How well do first-principles methods describe SmAlO3 (Pnma)?

Transverse speed of sound: calculated: r2SCAN 4.17 km/s | lab: 4.14 km/s (perovskite, isotropic aggregate value); 3.93 km/s (perovskite structure, polycrystal)
Formation energy: calculated: PBE -3.248 eV/atom; PBE0 -3.458 eV/atom; r2SCANh -3.648 eV/atom; r2SCAN+D4 -3.672 eV/atom; optB86b-vdW -3.522 eV/atom; PBEsol -3.379 eV/atom; RPBE -3.045 eV/atom; HSE06 -3.432 eV/atom; LDA -3.692 eV/atom; LAK -3.553 eV/atom; r2SCAN -3.611 eV/atom; BEEF-vdW -3.301 eV/atom; PBE+D3 -3.364 eV/atom; r2SCAN+rVV10 -3.691 eV/atom | lab: -1790 kJ/mol, or -3.7104 eV/atom (formation enthalpy, perovskite, 298 K)
Longitudinal speed of sound: calculated: r2SCAN 7.14 km/s | lab: 6.74 km/s (perovskite structure, polycrystal)
Volume: calculated: SCAN 10.37 Å³/atom; HSE06 10.42 Å³/atom; RPBE 11.04 Å³/atom; rev-vdW-DF2 10.55 Å³/atom; BLYP 11.06 Å³/atom; PBE 10.75 Å³/atom; LDA 10.09 Å³/atom; vdW-DF-cx 10.46 Å³/atom; PBEsol 10.4 Å³/atom; MS2 10.35 Å³/atom; PBE0 10.42 Å³/atom; revTPSS 10.48 Å³/atom; PBE+D3 10.52 Å³/atom; r2SCAN 10.44 Å³/atom | lab: 10.46 Å³/atom (diffraction)
Shear modulus: calculated: r2SCAN0 133 GPa; vdW-DF2 104 GPa; PBE0 124 GPa; HSE06 124 GPa; PBEsol 117 GPa; r2SCAN+D4 127 GPa; HSE06+D3 132 GPa; PBE 110 GPa; RPBE 104 GPa; BLYP 104 GPa; LDA 123 GPa; r2SCAN+D3 127 GPa; optB88-vdW 116 GPa; vdW-DF-cx 119 GPa | lab: 123 GPa (perovskite, isotropic aggregate value)
Bulk modulus: calculated: PBE 179 GPa; rVV10 180 GPa; optB88-vdW 188 GPa; r2SCAN 200 GPa; vdW-DF-cx 193 GPa; vdW-DF2 169 GPa; PBEsol 193 GPa; LAK 197 GPa; vdW-DF3-opt2 191 GPa; HSE06+D3 209 GPa; revPBE+D3 185 GPa; LDA 206 GPa; HSE06 198 GPa; PBE0 198 GPa | lab: 198 GPa (orthorhombic perovskite, Brillouin scattering)